{"compound": "ZrTiGe2", "space_group": "P2/m", "method": "DFT-HSE06", "remark": "without LO-TO splitting", "maximum zone-center phonon frequency (no LO-TO splitting) [cm⁻¹]": 276}
{"compound": "orthorhombic Rb2MgI3Cl", "space_group": "Immm", "method": "DFT-r2SCAN", "remark": "without LO-TO splitting", "maximum zone-center phonon frequency (no LO-TO splitting) [cm⁻¹]": 254}
{"compound": "orthorhombic MnPd5", "space_group": "Cmmm", "method": "DFT-PBEsol", "remark": "without LO-TO splitting", "maximum zone-center phonon frequency (no LO-TO splitting) [cm⁻¹]": 224}
{"compound": "tetragonal Pb4SnS3Se2", "space_group": "I4mm", "method": "PET-OMAD-S (machine-learned potential)", "remark": "without LO-TO splitting", "maximum zone-center phonon frequency (no LO-TO splitting) [cm⁻¹]": 190}
{"compound": "Mg2MnHf3Ir6", "space_group": "Immm", "method": "PET-OMat-S (machine-learned potential)", "remark": "without LO-TO splitting", "maximum zone-center phonon frequency (no LO-TO splitting) [cm⁻¹]": 310}
{"compound": "CsInSe2", "space_group": "I-4m2", "method": "WC", "remark": "without LO-TO splitting", "maximum zone-center phonon frequency (no LO-TO splitting) [cm⁻¹]": 221}
{"compound": "Mo3WN2", "space_group": "Pmm2", "method": "PET-OMat-S (machine-learned potential)", "remark": "without LO-TO splitting", "maximum zone-center phonon frequency (no LO-TO splitting) [cm⁻¹]": 568}
{"compound": "Pb5SnS5Se", "space_group": "P3m1", "system": "+3.6% biaxial strain in the (0001) plane, other dimensions held", "method": "PET-MAD-S 1.6 (machine-learned potential)", "remark": "without LO-TO splitting", "maximum zone-center phonon frequency (no LO-TO splitting) [cm⁻¹]": 229}
{"compound": "antiperovskite Sc3InN", "space_group": "Pm-3m", "system": "-3.6% strain applied along the [110] axis", "method": "HISS", "remark": "without LO-TO splitting", "maximum zone-center phonon frequency (no LO-TO splitting) [cm⁻¹]": 529}
{"compound": "InAlB2P4", "space_group": "Pmm2", "system": "at 10 GPa", "method": "DFT-r2SCAN", "remark": "without LO-TO splitting", "maximum zone-center phonon frequency (no LO-TO splitting) [cm⁻¹]": 706}
{"compound": "monoclinic Pb2Cd2S3Te", "space_group": "Cm", "system": "-0.8% strain applied along the [010] axis", "method": "DFT-r2SCAN", "remark": "doubtful: this method may have relaxed the cell to another structure than the given one; without LO-TO splitting", "maximum zone-center phonon frequency (no LO-TO splitting) [cm⁻¹]": 237}
{"compound": "Ta8CoSi3", "space_group": "P422", "method": "DFT-r2SCAN", "remark": "without LO-TO splitting", "maximum zone-center phonon frequency (no LO-TO splitting) [cm⁻¹]": 440}
{"compound": "rhombohedral KN3", "space_group": "R-3m", "method": "DFT-r2SCAN", "remark": "without LO-TO splitting", "maximum zone-center phonon frequency (no LO-TO splitting) [cm⁻¹]": 2226, "observed": "KN3 (I4/mcm): highest zone-centre phonon = 2030 cm⁻¹ (powder, IR spectroscopy)"}
{"compound": "orthorhombic Li2CdSiSe2Te2", "space_group": "Fmm2", "method": "DFT-r2SCAN", "remark": "without LO-TO splitting", "maximum zone-center phonon frequency (no LO-TO splitting) [cm⁻¹]": 405}
{"compound": "ZnTlAlSeTe3", "space_group": "P1", "method": "DFT-r2SCAN", "remark": "without LO-TO splitting", "maximum zone-center phonon frequency (no LO-TO splitting) [cm⁻¹]": 332}
{"compound": "tetragonal Ti2PdCu", "space_group": "P4/mmm", "method": "DFT-r2SCAN", "remark": "without LO-TO splitting", "maximum zone-center phonon frequency (no LO-TO splitting) [cm⁻¹]": 280}